Task: estimate the PBEsol result for Sc4Fe2O (space group I4/mmm) (on the lattice of Sc4Ga2O).
Answer: net magnetic moment μ 0.26 μ_B/atom

Q: What does RPA@r2SCAN give for rock salt cadmium selenide?
A: The heat of formation is -0.63 eV/atom.
Experiment gives CdSe (α (hexagonal), P63mc) a formation enthalpy of -136 kJ/mol (298 K).

Q: What does PBEsol give for Ti3ZrIn2C2 (space group P-3m1, #164) (constrained to the Hf3ZrIn2C2 lattice)?
A: The DOS within ~0.4 eV of EF is 0.418 states/eV per atom.

Q: What does HSE12s give for Co8Ru (space group I4/mmm, #139) (remark: doubtful: the cell isn't fully relaxed)?
A: The atomic volume is 12.7 Å³ per atom.

Task: estimate the PBEsol result for URuGa5 (space group P4/mmm, #123) (+2.4% [001] uniaxial strain).
Answer: net magnetic moment μ 0.00 μ_B/atom

Task: estimate the SOGGA result for Ta3CrAl2C2 (space group P3m1) (+3% biaxial strain in the (0001) plane, other dimensions held).
Answer: DOS within ~0.2 eV of EF 0.483 states/eV per atom, E(ε) − E(0) 33.28 meV per atom and direction-averaged in-plane stress σip (positive for tension) 12.29 GPa

Task: estimate the r2SCAN result for NaLaPb2O6 (space group P4/mmm, #123).
Answer: unit-cell edge length a 4.173 Å, c lattice constant 8.607 Å, density 7.449 g cm⁻³ and average nearest-neighbor distance 2.274 Å

Q: What does TM give for Ti2S3Te (space group P3m1, #156) (external pressure of 2 GPa)?
A: The DOS within ~0.2 eV of EF is 0.341 states/eV per atom.

Q: What does rVV10 give for C6Cl4O2 (space group P21/c, #14) (remark: doubtful)?
A: The CBM effective mass is 3.50 m_0.

Task: estimate the HSE06 result for wurtz-stannite MgCu2SiSe4 (-0.5% [010] uniaxial strain).
Answer: unit-cell edge length a 7.994 Å, unit cell dimension b 6.797 Å, c lattice constant 6.541 Å, density 4.629 g cm⁻³, average nearest-neighbor distance 2.354 Å and shortest center-to-vertex distance in the Se coordination polyhedron 2.280 Å
When MgCu2SiSe4 (Pmn21) is measured, a = 7.953, b = 6.797, c = 6.507 Å (single crystal, 293 K, single-crystal X-ray diffraction, on the paper's own axes). When unstrained MgCu2SiSe4 (orthorhombic, Pmn21) is measured, the density is 4.676 g/cm³ (single crystal, calculated from X-ray cell).

Task: estimate the HSEsol result for Ni5Cu2 (space group Immm, #71).
Answer: net magnetic moment μ 0.59 μ_B/atom

Task: estimate the AK13 result for PbZrO3 (space group Amm2) (-0.75% uniaxial strain along [001]).
Answer: CBM effective mass 0.45 m_0

Q: What does HSE06 give for Cu7Cd (space group Fm-3m, #225) (external pressure of 10 GPa)?
A: The DOS within ~0.2 eV of EF is 0.221 states/eV per atom.

Task: estimate the r2SCAN+rVV10 result for WCoSi (space group F-43m, #216).
Answer: atomic volume 13.9 Å³ per atom

Q: What does r2SCAN+D3(BJ) give for Re3S4Te2 (space group P3m1, #156)?
A: The atomic volume is 20.8 Å³ per atom.

Task: estimate the WC result for MnRhCoSi (space group F-43m) (-3% biaxial strain in the (001) plane, other dimensions held).
Answer: DOS within ~0.2 eV of EF 0.365 states/eV per atom, mean magnitude of the group velocity on the Fermi surface 4.628 10⁵ m/s, spin polarisation in the vicinity of the Fermi level 34.57 % and largest single-site spin moment (m_max) 3.155 Bohr magnetons